## ordered In0.5Ga0.25Al0.25P (P3m1), at 2 GPa
GAM results
remark: without LO-TO splitting
highest zone-center phonon frequency: 444 cm-1

## ordered Y3Al0.5Ga0.5Se2 (C2/m)
DFT-PBEsol results
formation energy: -1.43 eV/atom

## In2S (P-3m1)
HSEsol+SOC results
remark: without LO-TO splitting
highest zone-center phonon frequency: 138 cm-1

## NiCuSb2 (P-3m1), +2% biaxial strain in the (11-20) plane
TPSS results
calculated band gap: 0.00 eV

## Mg2LaHgP3 (P63/mmc)
DFT-PBEsol results
calculated band gap: 0.00 eV

## PdCu4Sb (F-43m), +1.12% shear strain between [001] and [110]
DFT-PBEsol results
calculated band gap: 0.00 eV

## Pd3In2Ge (P6/mmm)
PBEsol+DMFT results
calculated band gap: 0.00 eV

## Au2Ag (Immm)
EAM (force field) results
lowest optical phonon at the zone centre (negative if imaginary): 68.94 cm⁻¹

## rock-salt ScS (Fm-3m), -0.75% uniaxial strain along [001]
DFT-r2SCAN results
volume: 17.6 Å³/atom
measured: unstrained ScS (Fm-3m): volume 17.23 Å³/atom (diffraction)

## PdAu2In (Fm-3m)
PET-OMAD-S (machine-learned potential) results
formation energy: -0.22 eV/atom

## V3Mo5 (P4/mmm)
SG4 results
volume: 14.4 Å³/atom

## Ba2CaH6 (P-3m1)
DFT-r2SCAN results
lowest optical phonon at the zone centre (negative if imaginary): -342.0 cm⁻¹
mean electronic relative permittivity: 4.222
long-wavelength refractive index (mean over directions): 2.055
birefringence (extraordinary less ordinary index): 0.071